DFT results

We ran r2SCAN on LiC$_2$H in P2$_1$/m and found that its optical dielectric constant is 2.56.
When Tl$_3$NaSe$_4$ in Cccm is calculated with r2SCAN, the optical dielectric constant is 10.01.
We ran r2SCAN on BiYO$_2$Cl$_2$ in P2$_1$/m and found that its optical dielectric constant is 4.42.
When CaLi$_2$SiO$_4$ in I$\bar{4}$2m is calculated with r2SCAN, the optical dielectric constant is 2.90, the lowest optical phonon frequency is 193 cm⁻¹, the highest phonon frequency at Γ with the non-analytical term correction is 1002 cm⁻¹ and the reciprocal effective permittivity for polarons (1/ε∞ − 1/ε0) is 0.236.
We ran r2SCAN on Cs3GaWO6 in P-1 and found that its optical dielectric constant is 2.57, its lowest optical phonon frequency at Γ is 17 cm⁻¹ and its highest phonon frequency at Γ with the non-analytical term correction is 931 cm⁻¹.
When HoO$_4$I in Pca2$_1$ is calculated with r2SCAN, the optical dielectric constant is 4.34.
When MgF2 (rutile, P42/mnm) is measured, the electronic permittivity is 1.9. When fluorite-type MgF$_2$ is calculated with HSE06, the optical dielectric constant is 2.03, the lowest optical phonon frequency at Γ is 240 cm⁻¹ and the highest phonon frequency at Γ with the non-analytical term correction is 552 cm⁻¹.
When GeS (Pnma) is measured, the electronic permittivity is 14.8 (along c). When orthorhombic GeS is calculated with r2SCAN, the optical dielectric constant is 10.63.
When SrBe2Br6 in C2/m is calculated with r2SCAN, the optical dielectric constant is 3.07, the lowest optical phonon frequency is 37 cm⁻¹, the highest phonon frequency at Γ with the non-analytical term correction is 573 cm⁻¹ and the total bandwidth of hyperbolic dispersion is 174 cm⁻¹.
When NaB$_5$C in P4mm is calculated with r2SCAN, the optical dielectric constant is 5.49, the lowest optical phonon frequency at Γ is 150 cm⁻¹ and the highest phonon frequency at Γ with the non-analytical term correction is 1367 cm⁻¹.
We ran r2SCAN on ZnCuLiS$_2$ in P3m1 and found that its optical dielectric constant is 6.19, its lowest optical phonon frequency is 50 cm⁻¹, its highest phonon frequency at Γ with the non-analytical term correction is 349 cm⁻¹ and its in-phase vibration frequency of Li and its periodic replicas is 233 cm⁻¹.
When LaNaO$_2$ in I4$_1$/amd is calculated with r2SCAN, the optical dielectric constant is 3.64, the lowest optical phonon frequency at Γ is 79 cm⁻¹, the highest phonon frequency at Γ with the non-analytical term correction is 556 cm⁻¹, the lowest polar phonon frequency is 80 cm⁻¹ and the Δn(0) is 1.55.
We ran r2SCAN on ScP$_3$O$_8$F$_2$ in C2 and found that its optical dielectric constant is 2.01, its lowest optical phonon frequency at Γ is 63 cm⁻¹ and its highest phonon frequency at Γ with the non-analytical term correction is 1341 cm⁻¹.
We ran r2SCAN on TlKCl$_2$ in Fm$\bar{3}$m and found that its optical dielectric constant is 3.54, its lowest optical phonon frequency at Γ is 60 cm⁻¹, its highest phonon frequency at Γ with the non-analytical term correction is 184 cm⁻¹ and its mean polar phonon frequency is 67 cm⁻¹.
We ran r2SCAN on Ti$_3$Sr$_2$Ba$_2$GeO$_{12}$ in Pn$\bar{3}$m and found that its optical dielectric constant is 5.34, its lowest optical phonon frequency at Γ is 83 cm⁻¹, its highest phonon frequency at Γ with the non-analytical term correction is 793 cm⁻¹ and its mean polar phonon frequency is 93 cm⁻¹.
We ran HSE06 on Ba3P6O6N8 in P-3 and found that its optical dielectric constant is 3.44, its lowest optical phonon frequency at Γ is 59 cm⁻¹ and its highest phonon frequency at Γ with the non-analytical term correction is 1288 cm⁻¹.
When LuBaRbF$_6$ in P312 is calculated with r2SCAN, the optical dielectric constant is 2.04, the lowest optical phonon frequency at Γ is -41 cm⁻¹ and the highest phonon frequency at Γ with the non-analytical term correction is 478 cm⁻¹.
We ran r2SCAN on MgNaPO$_4$ in I$\bar{4}$ and found that its optical dielectric constant is 2.17, its lowest optical phonon frequency at Γ is 140 cm⁻¹ and its highest phonon frequency at Γ with the non-analytical term correction is 1136 cm⁻¹.
We ran r2SCAN on Hf(CN2)2 in C2/m and found that its optical dielectric constant is 4.64.
We ran r2SCAN on β-CuN$_3$ and found that its optical dielectric constant is 5.79, its lowest optical phonon frequency at Γ is 45 cm⁻¹ and its highest phonon frequency at Γ with the non-analytical term correction is 2255 cm⁻¹.
As measured, MgSiO3 (Pbca) has an electronic permittivity of 2.69 (along b, 60 K, polarised infrared reflectance). When MgSiO$_3$ in Pbcn is calculated with r2SCAN, the optical dielectric constant is 2.68, the lowest optical phonon frequency is 78 cm⁻¹, the highest phonon frequency at Γ with the non-analytical term correction is 1158 cm⁻¹ and the reciprocal effective permittivity for polarons (1/ε∞ − 1/ε0) is 0.222.
We ran r2SCAN on Sr$_3$As$_{14}$ in P2$_1$/c and found that its optical dielectric constant is 10.38.
We ran r2SCAN on Co2AsP3 in P21 and found that its optical dielectric constant is 22.28, its lowest optical phonon frequency is 142 cm⁻¹, its highest phonon frequency at Γ with the non-analytical term correction is 492 cm⁻¹, its largest principal refractive index is 4.83 and its mean Born effective charge Z* of cobalt is -5.15 e.
When TiLi$_2$O$_3$ in Cmc2$_1$ is calculated with r2SCAN, the optical dielectric constant is 3.24, the lowest optical phonon frequency at Γ is 158 cm⁻¹ and the highest phonon frequency at Γ with the non-analytical term correction is 920 cm⁻¹.